Computed values

Sr₂CoOsO₆ (space group I4/m, no. 87) by DFT-PBEsol → volume 12 Å³ per atom
Sr2Sb (space group I4/mmm), (100) surface, 9.9 Å film by DFT-r2SCAN → mean distance to the nearest neighbour 3.331 Å, distance between the film's outermost nuclei 8.991 Å, shortest distance between two atoms 3.170 Å
CaCo₄In₆ (space group I4̄2m, no. 121), (001) face, 4.8 Å film by DFT-r2SCAN → magnetic moment 0.5 μB per atom
Ag₂CdSiS₄ (space group Pmn2₁, no. 31) by DFT-HSE06 → calculated widest gap near the Fermi level 2.237 eV, calculated gap between filled and empty levels 2.237 eV; vs lab value: band gap 2.56 eV (powder, diffuse reflectance)
CeZn2Al2 (space group I4/mmm), Ag substituting for Zn, 1 in 10 by DFT-r2SCAN (remark: doubtful: it includes the strain energy of another functional's geometry) → substitution energy 0.4 eV
ordered Sr₀.₅Ca₀.₅BiO₃ (space group R3, no. 146) by DFT-r2SCAN (remark: doubtful: this method may have relaxed the cell to another structure than the given one) → bulk modulus 113 GPa
Ti₄PbSn (space group Amm2, no. 38) by DFT (LDA) → density of states within about 0.4 eV of the Fermi level 1.033 states/eV per atom
VMo2C2 (space group R-3m), (11-20) surface, 10.3 Å film by DFT-HSE06 → calculated band gap 0.0 eV